1. Zr2TiSnN4Cl4 (Fmm2): PBE+D3(BJ) lattice parameter a 6.982 Å, cell length b 8.099 Å, c 16.11 Å, ρ 3.987 g/cm³, mean nearest-neighbour distance 2.201 Å, mean interlayer d-spacing 8.055 Å
2. Ga3PAs2 (Imm2): DFT (PBEsol) lattice parameter a 3.949 Å, cell length b 11.85 Å, c 5.582 Å
3. Al3NSb2 (P3m1): DFT (PBE) lattice parameter a 3.962 Å, c 10.11 Å, ρ 4.090 g/cm³, mean nearest-neighbour distance 2.308 Å, average distance d_avg from N to the 4 nearest atoms 2.208 Å
4. Hf2Zr2CN3 (R3m): DFT (PBEsol) lattice parameter a 3.223 Å, c 31.57 Å, ρ 10.41 g/cm³, mean nearest-neighbour distance 2.260 Å, shortest interatomic distance 2.237 Å
5. Rb2PdC2 (P-3m1): r2SCAN meta-GGA lattice parameter a 5.392 Å, c 5.264 Å, ρ 3.776 g/cm³, mean nearest-neighbour distance 2.167 Å, shortest interatomic distance 1.265 Å [expt.: a = 5.357, c = 5.289 Å (298 K, neutron powder diffraction)]
6. In2AlP3 (P-3m1): DFT (PBEsol) lattice parameter a 3.765 Å, c 9.219 Å
7. LiTlGe (P63mc): DFT (PBEsol) lattice parameter a 4.492 Å, c 7.401 Å, ρ 7.292 g/cm³, mean nearest-neighbour distance 2.774 Å, shortest interatomic distance 2.747 Å
8. CoNiCu2Al6 (P3m1), substitutional Au on the Cu site (AuCu) (next to 8 Al and 3 Co), 1 out of 6: DFT (PBEsol) lattice parameter a 4.061 Å, c 9.872 Å, average nearest-neighbor distance at the 11-coordinate dopant site 2.655 Å, atomic volume change ΔΩ/Ω0 1.573 %
9. molybdenum mononitride (MoN) (P63/mmc), substitutional S on the N site (SN), 1 out of 16: DFT (PBE) lattice parameter a 2.889 Å, c 11.50 Å, average nearest-neighbor distance at the 6-coordinate dopant site 2.319 Å, atomic volume change ΔΩ/Ω0 2.849 %
10. omega-phase zirconium: r2SCAN meta-GGA lattice parameter a 5.038 Å, c 3.159 Å, ρ 6.546 g/cm³, mean nearest-neighbour distance 2.992 Å, shortest interatomic distance 2.908 Å [expt.: a = 5.036, c = 3.109 Å (ω, 298 K, metastable, recovered from high pressure), density = 6.59 g/cm³ (ω)]
11. VNbO4 (Imm2), substitutional N on the O site (N_O) (next to 1 Nb and 1 V), N doping level: 25%: DFT (PBEsol) lattice parameter a 3.736 Å, cell length b 5.913 Å, c 9.256 Å, average nearest-neighbor distance at the 2-coordinate dopant site 1.791 Å, atomic volume change ΔΩ/Ω0 -3.025 %
12. Sn3S4Se2 (P-3m1): PBE+D3(BJ) lattice parameter a 3.724 Å, c 17.77 Å
13. Ge3C (P-6m2): DFT (PBEsol) lattice parameter a 3.600 Å, c 12.38 Å, ρ 5.495 g/cm³, mean nearest-neighbour distance 2.115 Å, shortest interatomic distance 1.588 Å
14. SbBN2 (P-3m1): rev-vdW-DF2 lattice parameter a 2.861 Å, c 15.85 Å
15. GaAl4P3Sb2 (R3m): DFT (PBEsol) lattice parameter a 4.055 Å, c 49.93 Å, ρ 3.602 g/cm³, mean nearest-neighbour distance 2.438 Å, shortest interatomic distance 2.366 Å
16. Cd5HgS3Te3 (P3m1), substitutional Bi on the Te site (BiTe) (site 2 of 3), Bi doping level: 16.7%: r2SCAN meta-GGA lattice parameter a 4.374 Å, c 21.99 Å, average nearest-neighbor distance at the 4-coordinate dopant site 2.931 Å, atomic volume change ΔΩ/Ω0 0.256 %